First-principles data

murdochite-type Ni6MnO8 [Fm-3m] / DFT (PBE) (remark: not the ground state) / magnetization M: 0.9 μB/atom
FePtPdNi [Pmmm], (010) plane strained biaxially by -1.2% / DFT (PBE) / magnetization M: 1.2 μB/atom
MgCuCrO4 [Pnma] / PBE+U / volume per atom: 11 A^3/atom
AlCu [R-3m] / TPSS / electronic DOS in a window of about ±0.2 eV centered on the Fermi energy: 0.330 states/eV per atom / average vF: 9.421 10⁵ m/s
Ta2O5 [Cmmm], (100) plane strained biaxially by -0.5% / HSE06@PBE / calculated band gap: 4.0 eV [experiment: unstrained Ta2O5 (Amm2): band gap = 4.0 eV (powder, diffuse reflectance)]
YP [Fm-3m] / DFT (PBEsol) / bulk modulus K: 92 GPa
ordered Ta0.5Nb0.5P [Imm2] / DFT (PBE) / volumetric mass density: 8.730 g/cm3 / average nearest-neighbor distance: 2.543 angstrom / a: 3.323 angstrom / b-axis lattice constant: 6.678 angstrom / c: 5.757 angstrom / average P-site bond length (6 nearest neighbors): 2.543 angstrom
Ga2AlN3 [I-4m2] / rSCAN / reciprocal of the direction-averaged inverse hole effective mass: 0.517 m_0
ScSbSTe2, sheet / DFT (LDA) / calculated band gap: 0.9 eV
Ge2SbAuTe5 [P3m1], +2% biaxial strain in the (0001) plane / DFT (PBE) / lattice strain Δd/d0 of the (0001) planes: -3.039 %
GeSb2SeTe3, sheet, uniaxial strain of +3.6% in the sheet plane, transverse to the shortest primitive vector / DFT (PBEsol) / ΔE vs. the undeformed cell: 6.895 meV/atom
LaPb2TaO6 [R-3], R-3-type order, 73% pairs of dissimilar atoms / DFT (PBE) / volume per atom: 16 A^3/atom
Mo4Se3Te5 [Pm], -2% biaxial strain in the (001) plane / rev-vdW-DF2 / a: 5.848 angstrom / b-axis lattice constant: 3.378 angstrom / c: 13.85 angstrom / volumetric mass density: 7.643 g/cm3 / average nearest-neighbor distance: 2.612 angstrom / minimum first-shell distance around Mo: 2.532 angstrom
HfTi2VSi4 [Pmm2] / WC (remark: doubtful: it includes the strain energy of another functional's geometry) / enthalpy of formation: -0.5 eV atom⁻¹
FeNbS4 [Pm] / SevenNet-0 (machine-learned potential) (remark: doubtful: it includes the strain energy of another functional's geometry) / enthalpy of formation: -0.6 eV atom⁻¹
In4Ga4P3As5 [P3m1] / MACE-MPA-0 (machine-learned potential) / enthalpy of formation: -0.3 eV atom⁻¹